Computed values

Within DFT-PBEsol, Ag7Pt (No. 12) (remark: without LO-TO splitting) is found to have a highest Γ-point phonon frequency of 185 cm-1.
Within DFT-PBEsol, MgV2O4 (I41/amd) is found to have a largest single-site spin moment (m_max) of 1.548 μB. In experiments on MgV2O4 (I41/amd), the ordered moment is 0.7 μB (for V, neutron diffraction).
Si2C3 (R3m) (at 6 GPa) was studied in GFN1-xTB (tight binding) (remark: doubtful: it relaxed to a cell whose proportions differ from the given one's by over 8%), where its electronic density of states near the Fermi level (within about 0.2 eV) equals 0.109 states/eV per atom.
scheelite-type LuO4V (+3% uniaxial strain along [110]) was studied in TASK, where its computed VBM–CBM gap equals 3.1 eV. In the lab, unstrained LuO4V (I41/amd) shows a band gap of 3.8 eV (single crystal).
GeLaNbO6 (No. 163) was studied in hybrid DFT (HSE06), where its elastic stiffness constant C33 equals 189.1 GPa, its elastic stiffness constant C44 equals 56.71 GPa, its Poisson's ratio (Hill) equals 0.328, its longitudinal sound velocity vl (polycrystalline) equals 6.472 km/s, its shear sound speed (polycrystalline) equals 3.272 km/s and its Debye temperature ΘD from the average sound velocity equals 462.6 K.
CrMn3S6 (No. 148) was studied in N12 (remark: doubtful: it includes the strain energy of another functional's geometry), where its formation energy equals -0.6 eV/atom.
Within OFR2, ordered CaNiSi0.75Ge0.25 (No. 146) (+4.5% biaxial strain in the (0001) plane, other dimensions held) is found to have an electronic density of states near the Fermi level (within about 0.4 eV) of 0.421 states/eV per atom.
Within evGW0@PBEsol, Ti2N2S (Cmc21) (+2% uniaxial strain along [001], other dimensions held) is found to have a computed direct band gap of 3.146 eV.
Within r2SCAN+SOC, Ca2AsI (P3m1) (+3.38% shear strain between [0001] and [1-100]) (remark: doubtful) is found to have a hole conductivity effective mass (directional harmonic mean) of 1.058 m_0.
Cd2Mg4S5Se (No. 156) was studied in WC, where its computed VBM–CBM gap equals 1.4 eV.
Within DFT-PBEsol, MnGa2Al6 (P-62m) is found to have a softest optical mode frequency at q = 0 (negative if unstable) of 86.81 cm-1.
Nb4Ni3Rh5 (No. 6) was studied in SevenNet-0 (machine-learned potential), where its Voigt–Reuss–Hill shear modulus equals 28.13 GPa, its Hill Young's modulus EH equals 80.79 GPa, its Poisson's ratio (Hill) equals 0.436, its longitudinal sound velocity vl (polycrystalline) equals 4.973 km/s, its shear sound speed (polycrystalline) equals 1.675 km/s and its Debye temperature ΘD from the average sound velocity equals 231.8 K.
Within MACE-MPA-0 (machine-learned potential), AgCuSe4Y2 (No. 12) (C2/m order with 100% unlike pairs) is found to have a bulk elastic modulus of 45 GPa.
ReSSe (No. 160) was studied in DFT (LDA), where its electronic density of states near the Fermi level (within about 0.2 eV) equals 0.741 states/eV per atom and its average band velocity magnitude at EF equals 3.302 10⁵ m/s.
Within WC, ScV2 (No. 191) (+3% biaxial strain in the (0001) plane) is found to have an electronic density of states near the Fermi level (within about 0.2 eV) of 1.067 states/eV per atom and an average band velocity magnitude at EF of 2.611 10⁵ m/s.
Within SevenNet-0 (machine-learned potential), CuO3Se (No. 11) is found to have a softest optical mode frequency at q = 0 (negative if unstable) of -458.9 cm-1.
Within optB86b-vdW, AgCoCu2 (No. 10) is found to have an electronic density of states near the Fermi level (within about 0.2 eV) of 0.842 states/eV per atom, an average band velocity magnitude at EF of 3.071 10⁵ m/s, a spin polarization P close to the Fermi level of -61.81 % and a largest single-site spin moment (m_max) of 1.447 μB.
C4H4GaI3N2 (P-1) (+1.6% biaxial strain in the (001) plane, other dimensions held) was studied in rVV10 (remark: doubtful), where its hole conductivity effective mass (directional harmonic mean) equals 1.760 m_0.
NbRh2Al (Fm-3m) was studied in PET-OMAD-S (machine-learned potential), where its formation energy equals -0.6 eV/atom.
Within DFT-PBEsol, Co6Fe5Ga (No. 65) is found to have a largest Fe–ligand distance in the first coordination shell of 2.446 Å.
HfS6Se2Sn3 (No. 156) was studied in r2SCAN+rVV10, where its optical absorption threshold at 10 per micron equals 2.446 eV, its reflectance at 589 nm equals 29.06 %, its RI at 589 nm equals 3.330, its absorption index k at 589 nm equals 0.165, its RI at 193 nm equals 2.237 and its absorption index k at 193 nm equals 2.471.
Within evGW0@PBEsol, ordered CsBa0.5Sr0.5TeF (No. 99) (at 1.5 GPa) is found to have a computed VBM–CBM gap of 2.5 eV.
Within r2SCAN+rVV10, Ga2MnS4 (No. 164) (remark: not the ground state) is found to have an atomic volume of 21 A^3/atom. Experimentally, Ga2MnS4 (C2/c) has a volume of 20.77 Å³/atom (diffraction).
B3Fe2Ru (No. 155) was studied in DFT (r2SCAN), where its elastic stiffness constant C33 equals 679.4 GPa, its elastic stiffness constant C44 equals 194.4 GPa, its Poisson's ratio (Hill) equals 0.254, its longitudinal sound velocity vl (polycrystalline) equals 8.421 km/s, its shear sound speed (polycrystalline) equals 4.836 km/s and its Debye temperature ΘD from the average sound velocity equals 775.7 K.
La2V2C3 (C2/m) was studied in PET-OMat-S (machine-learned potential), where its formation energy equals -0.3 eV/atom.
Pb3SSeSnTe2 (No. 25) (+0.8% biaxial strain in the (001) plane) was studied in hybrid DFT (HSE06), where its atomic volume equals 31 A^3/atom.
Within PET-MAD-S 1.6 (machine-learned potential), AgCl6Cu (No. 149) is found to have a softest optical mode frequency at q = 0 (negative if unstable) of 68.67 cm-1.
Within DFT (r2SCAN), Mn4N (No. 221) is found to have a net magnetic moment μ of 2.8 μB per atom. Experiment gives it a saturation moment per atom of 0.2 μB.
Within DFT (r2SCAN), Co3Fe3Ni4 (No. 156) is found to have an electronic density of states near the Fermi level (within about 0.2 eV) of 0.832 states/eV per atom, a spin polarization P close to the Fermi level of -68.26 % and a largest single-site spin moment (m_max) of 2.876 μB.
Within hybrid DFT (HSE06), ordered ZnSiP0.5SbAs0.5 (No. 1) is found to have an atomic volume of 24 A^3/atom.
BiLaS (No. 129) (-2.4% biaxial strain in the (001) plane) was studied in hybrid DFT (HSE06), where its computed VBM–CBM gap equals 0.0 eV.
Within hybrid DFT (HSE06), CHfNbS (No. 187) is found to have an electronic density of states near the Fermi level (within about 0.4 eV) of 0.261 states/eV per atom.